Simulation summary

GAM predicts that Cd3HgSe4 [P-43m] (remark: doubtful: the gap is so narrow that the bands may be crossed or inverted) has a calculated minimum direct band gap of 0.107 eV.
DFT (r2SCAN) predicts that ordered In0.5Ga0.5Bi [P-4m2, No. 115] has an atomic volume of 35 Å^3/atom.
DFT (r2SCAN) predicts that Cs2RbAsF6 [Fm-3m] has a lowest optical-branch frequency at the BZ center (negative for an imaginary mode) of -74.47 cm^-1, an average high-frequency dielectric constant of 2.390, a directionally averaged long-wavelength refractive index of 1.546 and an extraordinary minus ordinary refractive index of 0.000.
optB88-vdW predicts that Pb7Se5Te2 [R-3m, No. 166] (remark: doubtful) has a reciprocal of the direction-averaged inverse hole effective mass of 0.147 m_0.
When unstrained PbO2 (P42/mnm) is measured, the highest zone-centre phonon is 653 cm⁻¹ (Raman). SOGGA gives β-PbO2 [P42/mnm, No. 136] (+1.5% uniaxial strain along [100]) (remark: doubtful: the cells may differ in a second way, such as a distortion that only some of them made, so their differences needn't come from the stated change; without LO-TO splitting) a highest-frequency Γ mode without LO–TO splitting of 614 cm^-1.
In experiments on FeS (troilite, α, P-62c), the formation enthalpy is -23.9 kcal/mol. RPA@r2SCAN predicts that FeS [P63/mmc] (remark: doubtful: it includes the strain energy of another functional's geometry) has an E_f of -0.3 eV atom⁻¹.
DFT (LDA) predicts that β-TiBr3 has a highest spin moment of any atom of 0.001 μ_B.
hybrid DFT (HSE06) predicts that Rb2Ca2SbBi [P4mm, No. 99] (remark: without LO-TO splitting) has a highest-frequency Γ mode without LO–TO splitting of 192 cm^-1.
r2SCAN+D3(BJ) predicts that MgV2Br6 [C2/m, No. 12] (on the lattice of MgV2Cl6) has a mean nearest-neighbour distance of 2.564 Å and a mean distance d_avg of the 3 nearest atoms from the Br site of 2.568 Å.
AM05 predicts that W3VC2N2 [R-3m, No. 166] has a mean density of states in a window of roughly ±0.2 eV centred on E_F of 0.596 states/eV per atom.
DFT (PBEsol) predicts that Rb2AgBi [Cmcm, No. 63] (remark: without LO-TO splitting) has a highest-frequency Γ mode without LO–TO splitting of 168 cm^-1.
DFT (r2SCAN) predicts that CsRb5Au2Br4 [C2/m, No. 12] has an atomic volume of 43 Å^3/atom.